Simulation summary

crystal  symmetry  system  theory  remark  result  experiment
Hf2MoN3  P-3m1  biaxial ε∥ = +1.2%, (0001) plane  r2SCAN meta-GGA  doubtful  energy relative to the unstrained structure 2.047 meV atom⁻¹  -
BiTe  R-3m  +1.5% biaxial strain in the (0001) plane  DFT (PBEsol)  -  near-Fermi-level density of states (DOS, window half-width ≈ 0.2 eV) 0.609 states/eV per atom; average of the two in-plane principal stresses (tension taken as positive) 0.833 GPa  -
GaInO6Sc2  R3  [1-100] axis strained by +3%, remaining dimensions unchanged  r2SCAN meta-GGA  -  electron effective mass 0.43 mₑ  -
CCrNTi  Cm  ε_[010] = +1.2%, uniaxial  PET-OMat-S (machine-learned potential)  -  atomic volume 9 Å3/atom  -
GeO4Si  C222_1  -  DFT (PBE)  -  calculated min. direct gap 4.483 eV  -
Ga3Hf3Nb2  P6_3/mcm  -  DFT (PBE)  -  near-Fermi-level density of states (DOS, window half-width ≈ 0.4 eV) 0.547 states/eV per atom  -
PbS  Cmcm  -  vdW-DF2  -  atomic volume 31 Å3/atom  PbS (Fm-3m): volume 26.06 Å³/atom (250 K, diffraction)
Al2GaIn3N6  P31m  -  DFT (PBEsol)  -  calculated min. direct gap 0.761 eV  -
O6PbSrTi2  P4/mmm  external pressure of 12 GPa  LAK  -  calculated energy gap 2.6 eV  Pb0.5Sr0.5TiO3 (alloy): optical gap 3.55 eV (film)
Ge2O8SiSn  Cmmm  ε_[100] = -0.5%, uniaxial  DFT-LDA  -  calculated energy gap 1.7 eV  -
BaFCl  P4/nmm  -  DFT (PBEsol)  -  min. optical phonon freq. at Γ (imag. as negative) 80.78 1/cm; ε∞ (isotropic average) 3.072; long-wavelength index of refraction (isotropic average) 1.753; optical birefringence (extraordinary minus ordinary) -0.013  refractive index 1.64 (tetragonal, single value)
TaSnS4  P-6m2  -  r2SCAN+rVV10  -  near-Fermi-level density of states (DOS, window half-width ≈ 0.2 eV) 0.425 states/eV per atom  -
Ge3O8Zr  C222  biaxial ε∥ = -0.5%, (001) plane  DFT (PBE)  -  longest center-to-vertex distance in the Ge coordination polyhedron 1.998 Å; strain along the (001) plane normal 0.514 %  -
Mo3Nb  P4/mmm  -  DFT (PBE)  -  calculated energy gap 0.0 eV  -
simple cubic Sb  -  external pressure of 1 GPa  DFT (PBEsol)  -  atomic volume 29 Å3/atom  Sb (Pm-3m) at ambient pressure: volume 31.55 Å³/atom (diffraction)
CaP2Zn2  P-3m1  biaxial ε∥ = -1%, (0001) plane  PBEsol0  -  calculated energy gap 2.1 eV  -
Al10RhTi5  P4mm  -  r2SCAN meta-GGA  -  crystallographic density Dx 4.105 g/cm^3; mean nearest-neighbour (NN) spacing 2.741 Å; lattice parameter along the a axis 3.909 Å; c-axis lattice parameter 16.20 Å; mean distance d_avg of the 12 nearest atoms from the Rh site 2.738 Å  -
C54 TiSi2  Fddd  -  PW91  doubtful: it includes the strain energy of another functional's geometry  heat of formation -0.5 eV/atom  formation enthalpy -42.9 kcal/mol, or -0.62 eV/atom (298 K)
TiVSi2  Immm  +2% uniaxial strain along [001]  DFT (PBEsol)  -  near-Fermi-level density of states (DOS, window half-width ≈ 0.2 eV) 0.643 states/eV per atom; average Fermi velocity 4.021 10⁵ m/s; energy relative to the unstrained structure 1.896 meV atom⁻¹; axial stress under uniaxial loading (tensile positive) 2.335 GPa  -
NbSi8TaW2  Cmm2  Cmm2 atomic arrangement with 50% mixed pairs  DFT (PBE)  -  near-Fermi-level density of states (DOS, window half-width ≈ 0.4 eV) 0.246 states/eV per atom  -
CoRu5  P-6m2  -  DFT (PBEsol)  doubtful  near-Fermi-level density of states (DOS, window half-width ≈ 0.2 eV) 0.900 states/eV per atom; largest on-site spin moment 1.163 μB  -
Au2O4PbSn  P-3m1  external pressure of 10 GPa  DFT (PBEsol)  -  near-Fermi-level density of states (DOS, window half-width ≈ 0.2 eV) 0.319 states/eV per atom  -
Si5Sn  Imm2  -3% biaxial (001) strain at constant perpendicular cell length  DFT (PBEsol)  without LO-TO splitting  highest Γ-point phonon frequency 533 1/cm  -
Al3N8Sc5  R-3m  external pressure of 8 GPa  r2SCAN meta-GGA  -  lattice parameter along the a axis 3.045 Å; c-axis lattice parameter 59.34 Å; crystallographic density Dx 4.368 g/cm^3; mean nearest-neighbour (NN) spacing 2.129 Å; shortest bond length from N to its first coordination sphere 2.079 Å; longest center-to-vertex distance in the N coordination polyhedron 2.194 Å  -